Cu2ZnGeTe4 (I-42m): theory against experiment

### Lattice thermal conductivity at 300 K
| source | value | notes |
|---|---|---|
| Boltzmann equation in PET-MAD, on a structure that the potential relaxed and DFT didn't, by the Boltzmann equation in a learned potential | 11.07 W/(m K) | calculated |
| measured | 3.8 W/(m K) | thermal conductivity, 295 K, less the electrons' part, room-temperature lattice conductivity |